DFT results

PbFCl-type PbFI
functional: PBEsol
ΘD (elastic): 141.9 K

SrAlSiH (P3m1)
functional: PBEsol
ΘD (elastic): 454.3 K

Pb3CdS4 (R-3m, rhombohedral)
functional: PBEsol
ΘD (elastic): 219.1 K

magnesium arsenide (Mg3As2) (C2/m, monoclinic)
functional: PBEsol
ΘD (elastic): 326.4 K

Li4H3I (Pm-3m, cubic)
functional: PET-OMAD-S (machine-learned potential)
ΘD (elastic): 365.6 K

MoNbSi (P3m1, trigonal)
functional: r²SCAN
ΘD (elastic): 341.5 K

CuRhAl2 (P4/mmm, tetragonal)
functional: PBEsol
ΘD (elastic): 418.3 K

hexagonal vanadium diboride
functional: PBEsol
ΘD (elastic): 1164 K
experimental value: Debye temperature 850 K (calorimetric, low-temperature specific heat)

w-indium(III) nitride, +3% biaxial strain in the (0001) plane
functional: PBEsol
ΘD (elastic): 373.8 K
experimental value: unstrained InN (wurtzite, P63mc): Debye temperature 660 K (calorimetric, calorimetry)

In2AlP3 (I-4m2, tetragonal)
functional: PBEsol
ΘD (elastic): 342.6 K

InAl2N2As (I-4m2, tetragonal)
functional: PBEsol
ΘD (elastic): 422.9 K

BPSe4 (I-4)
functional: PBEsol
ΘD (elastic): 250.7 K

AlBN2 (P-4m2)
functional: PBEsol
ΘD (elastic): 1193 K

RbLuS2 (R-3m)
functional: PBEsol
ΘD (elastic): 271.1 K

cadmium thiogallate (CdGa2S4), at 1.5 GPa
functional: PBEsol
ΘD (elastic): 283.8 K
experimental value: CdGa2S4 (phase not stated) at ambient pressure: Debye temperature 394 K (100 K, calorimetric, effective value from heat capacity at the stated temperature)

TaNb (Pm-3m, cubic)
functional: r²SCAN
ΘD (elastic): 249.8 K
experimental value: TaNb (alloy, Im-3m): Debye temperature 239 K (calorimetric, T³ term of normal-state heat capacity)